1. orthorhombic VYO3: r²SCAN+rVV10 calculated E_gap 0.2 eV [measured: band gap 1.5 eV (orthorhombic perovskite, G-type spin and C-type orbital order, single crystal, 10 K, reflectivity with Kramers-Kronig analysis)]
2. Hf3CuGa3 (C2/m): r2SCAN density 11.03 g/cm3, energy relative to competing phases 22 meV/atom, cohesive energy 5.02 eV/atom, density of states at the Fermi energy 0.62 per eV per atom
3. coesite (SiO2) (C2/c): diffusion Monte Carlo on cohesion (with LDA's fixed nodes, against r²SCAN) cohesive energy correction ΔE_coh from diffusion quantum Monte Carlo 0.04 eV/atom
4. Rh5Mg2GeB2 (P4/mbm, no. 127): the RPA on a reaction (on r²SCAN's orbitals) ΔE_RPA for release of Mg(s) 1.80 eV per Mg atom
5. CoZn3 (P63/mmc), (0001) surface: r2SCAN workfunction 4.5 eV
6. NbMn2B4 (Immm): r2SCAN incompressibility 254 GPa
7. CdZnSi2As4 (I-4): r2SCAN ΔE_f -0.2 eV/atom
8. CoMnB3 (Cmcm, no. 63), (131)-oriented surface: r2SCAN specific surface energy 1.6 J m⁻²